formula  symmetry  system  method  remark  volume [Å³/atom]  lab value
CaGa2  Imma  -  PET-OMat-S (machine-learned potential)  -  21.6  -
Mg4Zn4S5Se3  R3m  -3% biaxial strain in the (0001) plane  SevenNet-0 (machine-learned potential)  -  22.1  -
FePt  R-3m  -3% biaxial strain in the (0001) plane  MACE-MPA-0 (machine-learned potential)  not the ground state  13.6  unstrained FePt (P4/mmm): volume = 13.70 Å³/atom (diffraction)
Pd4SiGe  P-6m2  -  RPBE  -  15.2  -
WO3  Pm-3m  -0.5% uniaxial strain along [110]  GGA-PBE  -  13.8  unstrained WO3 (P21/c): volume = 13.24 Å³/atom (diffraction)
MgCdSe2  P63mc  -  GGA-PBE  -  28.4  -
Pb2SSe  P4mm  -  LDA  -  25.9  -
Nb2LiNaO6  R3  -  GGA-PBE  -  12.4  -